Computed values

tetragonal Fe₂B / GGA-PBEsol / lattice constant a: 5.008 Å / lattice constant c: 4.179 Å / density: 7.761 g/cm³ / mean distance to the nearest neighbour: 2.124 Å / shortest distance between two atoms: 2.090 Å [experiment: a = 5.109, c = 4.248 Å (CuAl2 type), density = 7.43 g/cm³]
tetragonal SrAg₂Zn₂ [P4/nmm, tetragonal] / r²SCAN / lattice constant a: 4.519 Å / lattice constant c: 10.62 Å / density: 6.644 g/cm³ / mean distance to the nearest neighbour: 2.782 Å / shortest distance between two atoms: 2.596 Å
Zr3GeO8 [I-42m], Cr substituting for Ge, 1 in 4 / HSE / lattice constant a: 5.001 Å / lattice constant c: 10.45 Å / mean distance from the doped site to its 4 nearest neighbours: 1.786 Å / change in volume per atom: -0.042 %
tetragonal Zr₂CuTe₄ [I4₁/amd, tetragonal], Zn substituting for Cu, 1 in 4 / r²SCAN / lattice constant a: 8.309 Å / lattice constant c: 11.73 Å / mean distance from the doped site to its 4 nearest neighbours: 2.620 Å / change in volume per atom: 0.822 %
trigonal ordered Hf₀.₂Ti₀.₈Te₂ [P3̄m1, trigonal], As substituting for Te (site 5 of 5), 1 in 30 / r²SCAN+D3(BJ) / lattice constant a: 3.819 Å / lattice constant c: 32.60 Å / mean distance from the doped site to its 3 nearest neighbours: 2.514 Å / change in volume per atom: -0.937 %
monoclinic CdZn₅S₄Se₂ [Pm, monoclinic], Bi substituting for Se (site 1 of 2), 1 in 4 / r²SCAN / lattice constant a: 6.900 Å / lattice constant b: 3.895 Å / lattice constant c: 9.854 Å / mean distance from the doped site to its 4 nearest neighbours: 2.636 Å / change in volume per atom: 2.651 %
monoclinic Hf₃Pt₄Si₄ [C2/m, monoclinic], Ga substituting for Si (next to 3 Hf and 6 Pt), 1 in 12 / r²SCAN / lattice constant a: 7.883 Å / lattice constant b: 13.01 Å / lattice constant c: 4.002 Å / mean distance from the doped site to its 9 nearest neighbours: 2.673 Å / change in volume per atom: 0.490 %
orthorhombic MgCd₂SSe₂ [Imm2, orthorhombic], Sb substituting for Se, 1 in 10 / HSE / lattice constant a: 4.179 Å / lattice constant b: 12.85 Å / lattice constant c: 6.076 Å / mean distance from the doped site to its 4 nearest neighbours: 2.786 Å / change in volume per atom: 1.493 %
beta1-Cu₃Al [Fm3̄m, cubic], W substituting for Cu (next to 4 Al and 4 Cu), 1 in 24 / r²SCAN / lattice constant a: 5.815 Å / mean distance from the doped site to its 8 nearest neighbours: 2.585 Å / change in volume per atom: 1.713 %
M'-LuTaO₄ / r²SCAN / lattice constant a: 5.067 Å / lattice constant b: 5.423 Å / lattice constant c: 5.251 Å [experiment: a = 5.237, b = 5.424, c = 5.058 Å (M'-type fergusonite, P2/a, ceramic, P2/a setting, powder XRD, on the paper's own axes)]
orthorhombic CaAgBi [Cmc2₁, orthorhombic] / r²SCAN / lattice constant a: 4.850 Å / lattice constant b: 8.401 Å / lattice constant c: 7.834 Å
monoclinic CsClF₂ [C2/m, monoclinic], Se substituting for Cl, 1 in 8 / r²SCAN / lattice constant a: 8.454 Å / lattice constant b: 4.966 Å / lattice constant c: 5.568 Å / mean distance from the doped site to its 2 nearest neighbours: 1.962 Å / change in volume per atom: 0.028 %